According to HSE03, K₄PbI₆ in Pbam has a calculated smallest direct gap of 3.728 eV. At the PET-OMAD-S (machine-learned potential) level, Ga-I ((001)-plane biaxial strain: -3%) shows an energy relative to the unstrained cell of 12.19 meV/atom and a mean in-plane stress, positive in tension of -3.546 GPa. At the DFT-PBEsol level, GaAl₂Sb₃ in I-4m2 (uniaxial strain ε = +0.5% along [001]) shows a calculated smallest direct gap of 0.691 eV. At the revPBE level, Co₃NiV₈ in Pm-3m (remark: doubtful: it includes the strain energy of another functional's geometry) shows a formation energy of 0.41 eV/atom. At the r²SCAN+SOC level, MgSnSiO5 in Amm2 shows an electron effective mass of 0.38 m_e. According to DFT-PBE, ordered Si₀.₅Ge₀.₅ in Cm has a lowest optical phonon at the zone centre (negative if imaginary) of 60.88 cm⁻¹. According to LAK, ScTi₂BiO₆ in R3 (in the unit cell of ScAl₂BiO₆) has a density of states within about 0.2 eV of the Fermi level of 0.379 states/eV per atom, a spin polarisation near the Fermi level of 94.30 % and a largest spin moment on one atom of 0.730 μB. At the DFT-PBEsol level, Fe3Li3Se4 in Cm (remark: not the ground state) shows a volume of 18.7 Å³/atom. At the DFT-PBEsol level, LaAlO3 in Imma (+1.12% shear strain between [100] and [010]) shows a lowest optical phonon at the zone centre (negative if imaginary) of 44.43 cm⁻¹, a mean electronic relative permittivity of 4.754 and a long-wavelength refractive index (mean over directions) of 2.180. In the lab, unstrained LaAlO3 (phase not stated) shows an electronic permittivity of 4 and a refractive index of 4.98 (at 299792 nm, at 1 THz). At the DFT-PBEsol level, an ultrathin sheet of NiO₈Cl₂ shows a magnetic moment of 0.18 μB/atom. According to PET-OMat-S+D3(BJ) (machine-learned potential), ordered LiTa₀.₅Nb₀.₅O₃ in I4mm has a volume of 12.7 Å³/atom. According to DFT (LDA), Ag in Fm-3m has a volume of 16.0 Å³/atom. When Ag (Fm-3m) is measured, the volume is 17.06 Å³/atom (diffraction). According to DFT (r2SCAN), W4Se5Te3 in P3m1 has a density of states within about 0.4 eV of the Fermi level of 0.385 states/eV per atom. According to DFT-PBEsol, PbSiGe₂ in R3m has a formation energy of 0.23 eV/atom. According to DFT-PBEsol, SrScB₄C₄ in P4/m has a volume of 10.2 Å³/atom. According to PBE+U, MgGd₃AlS₇ in P6₃ has a magnetic moment of 1.75 μB/atom.